At the HSE level, O3-sodium chromium oxide shows a calculated band gap of 4.86 eV.

According to G0W0 with spin-orbit coupling, cubic Al4AsSb3 (P-43m) has a calculated band gap of 1.52 eV.

At the HSE level, orthorhombic Ge2MgO5 (Cmcm) shows a calculated band gap of 4.44 eV.

According to HSE, CuAlSiSe4 (I-4) has a calculated band gap of 3.09 eV.

At the DD-RSH-CAM with spin-orbit coupling level, hexagonal AlCOY (P63mc) shows a calculated band gap of 2.45 eV.

According to DD-RSH-CAM with spin-orbit coupling, tetragonal AlGa3P4 (I-42m) has a calculated band gap of 2.33 eV.

According to r²SCAN+U, CaTa4VO12 (P1) has a calculated band gap of 1.06 eV.

At the optB86b-vdW level, CdI2-type palladium ditelluride shows a calculated band gap of 0.00 eV. Experimentally, PdTe2 (P-3m1) has a band gap of 0 eV (C6, a metal, no gap).

According to HSE, double perovskite La2NaO6Ru has a calculated band gap of 2.73 eV.

According to DD-r²SCANH with spin-orbit coupling, monoclinic S3Se3Zr2 (Pm) has a calculated band gap of 1.49 eV.

At the HSE level, Sb4(P2Se6)3 (P21/c) shows a calculated band gap of 2.07 eV.

According to HSE, Cd2Sn2Sb3As (C2) (remark: without spin-orbit coupling) has a calculated band gap of 0.16 eV.

At the HSE level, wurtzite beryllium monoxide shows a calculated band gap of 9.52 eV. As measured, it has a band gap of 10.6 eV (wurtzite).

According to r²SCAN+U, orthorhombic CuMg14O16Zn (Pmmm) has a calculated band gap of 1.47 eV.

At the r²SCAN level, orthorhombic Ba2Lu2O5 (Ima2) shows a calculated band gap of 2.62 eV.

According to r²SCAN, Ag2ZnSiTeSe3 (Cm) has a calculated band gap of 0.61 eV.

At the r²SCAN+rVV10 level, monoclinic LaS3Sb (P21/c) shows a calculated band gap of 1.82 eV.

At the r²SCAN0 level, hexagonal AgCa3F20Hf3 (P63/m) shows a calculated band gap of 4.30 eV.

According to an optimally tuned hybrid with spin-orbit coupling, rhombohedral Cd2GeI6 (R-3m) has a calculated band gap of 3.07 eV.

According to HSE, tetragonal GaNaTe4Zn2 (I-4) has a calculated band gap of 1.49 eV.

According to r²SCAN+rVV10, hexagonal GeLiPt (P63/mmc) has a calculated band gap of 0.00 eV.

According to HSE, monoclinic Ag2CdS2Se2Si (C2) has a calculated band gap of 1.72 eV.

At the HSE level, trigonal B2Ba3O12Ti3 (P31m) shows a calculated band gap of 4.15 eV.

At the G0W0 with spin-orbit coupling level, monoclinic AsP3Sn2Zn2 (C2) shows a calculated band gap of 1.37 eV.

At the HSE06 with spin-orbit coupling level, rhombohedral BiCuP2Te6 (R-3) shows a calculated band gap of 0.93 eV.

According to r²SCAN, monoclinic thorium dicarbide has a calculated band gap of 0.00 eV. Experiment gives it a band gap of 0 eV (metallic, no gap).

At the HSE level, rhombohedral Ce6O12V (R-3) shows a calculated band gap of 0.17 eV.

At the HSE level, orthorhombic CsCu3Er2Se5 (Cmcm) (remark: 4f levels left out) shows a calculated band gap of 2.13 eV.

According to HSE, cubic double perovskite barium magnesium tungstate has a calculated band gap of 4.34 eV.

According to HSE, tetragonal HgLi2SnTe4 (I-42m) has a calculated band gap of 1.27 eV.

At the HSE level, Rb2MgTe2 (Ibam) shows a calculated band gap of 3.09 eV.

At the r²SCAN level, monoclinic Hf6N5 (C2/m) shows a calculated band gap of 0.00 eV.